| crystal | symmetry | case | experiment | theory | remark | volume [Å³/atom] |
|---|---|---|---|---|---|---|
| cubic CsPbCl3 | - | - | volume = 35.22 Å³/atom (diffraction) | PBE | - | 37.5 |
| Ga2AlP3 | P3m1 | -1% biaxial strain in the (11-20) plane | - | GFN1-xTB (tight binding) | - | 21.8 |
| GeSi5N8 | Pm | -0.5% biaxial strain in the (010) plane | - | GFN1-xTB (tight binding) | - | 11.5 |
| CdZn4O5 | R3m, no. 160 | - | - | MACE-MPA-0 (machine-learned potential) | - | 13.2 |
| AlIn2Ga3N6 | Cm, no. 8 | +1.5% [100] uniaxial strain | - | GFN1-xTB (tight binding) | - | 14.2 |
| InNbC2 | P63mc | +2.4% biaxial strain in the (11-20) plane | - | PET-OMat-S (machine-learned potential) | - | 16.2 |
| AgCuCl2 | R-3m | at 12 GPa | - | GFN1-xTB (tight binding) | - | 16.6 |
| ZrTiSi2 | P2_1/m, no. 11 | (100) in-plane biaxial strain of +1% | - | SevenNet-0 (machine-learned potential) | - | 16.6 |
| TiTaNbRu3 | Pmm2, no. 25 | at 8 gigapascals | - | PBEsol | - | 14.6 |
| HfWTi2O8 | Cmmm | -3% uniaxial strain along [100] | - | PBEsol | doubtful | 10.9 |
| SnPtSe4 | P21/m | - | - | LDA | - | 22.5 |
| MnS | R-3m, no. 166 | - | MnS (F-43m): volume = 21.95 Å³/atom (diffraction) | r2SCAN | - | 17.2 |
| rutile VO2 | P42/mnm | - | volume = 9.77 Å³/atom (diffraction) | PBEsol | - | 9.6 |
| fluorite-type PtAl2 | Fm-3m, no. 225 | - | volume = 17.20 Å³/atom (diffraction) | PET-OMat-S (machine-learned potential) | - | 17.6 |
| Zn3InGaO6 | R3m, no. 160 | at 5 gigapascals | - | SevenNet-l3i5 (machine-learned potential) | - | 11.9 |
| TiTaAl6 | Cmmm | -3% biaxial strain in the (001) plane | - | PBEsol | - | 14.8 |
| Sc4In2AlN7 | R3m | -1.5% uniaxial strain along [0001] | - | PBE | - | 11.4 |
| SnGe5Si2 | P3m1 | -1% uniaxial strain along [0001] | - | GFN1-xTB (tight binding) | - | 24.4 |
| Ga3PAsSb | P3m1, no. 156 | - | - | LAK | - | 25.1 |
| In3Ga2AlAs6 | P3m1, no. 156 | - | - | r2SCAN | - | 25.6 |
| bcc Co | - | - | Co (Fm-3m): volume = 11.17 Å³/atom (diffraction) | PBE | - | 11.1 |
| WMo3Se2Te6 | Imm2, no. 44 | - | - | rVV10 | - | 25.4 |
| zinc-blende BP | F-43m | - | volume = 11.77 Å³/atom (diffraction) | revPBE | - | 12.0 |
| LiCdPtSn | F-43m | - | - | PBEsol | - | 17.2 |
| ZrMoN2 | P-3m1 | - | - | PBEsol | - | 10.9 |
| In2Ga3B3N8 | Pm, no. 6 | - | - | PET-OMAD-S (machine-learned potential) | - | 10.1 |
| zinc-blende CdTe | F-43m | - | volume = 34.01 Å³/atom (diffraction) | PW91 | - | 35.8 |
| YLaN2 | P4/mmm, no. 123 | - | - | LDA | - | 15.9 |
| CaOsO2Se | P4/mmm, no. 123 | at 12 gigapascals | - | PBE | - | 15.1 |
| Co2Ni3Cu2 | Cm | +0.8% uniaxial strain along [001] | - | PBEsol | - | 10.7 |
| Sb2RuCoO6 | P4mm, no. 99 | - | - | rev-vdW-DF2 | - | 12.9 |
| Li2CdSiS4 | I-4, no. 82 | -2% [001] uniaxial strain | - | PBE+D3(BJ) | - | 20.0 |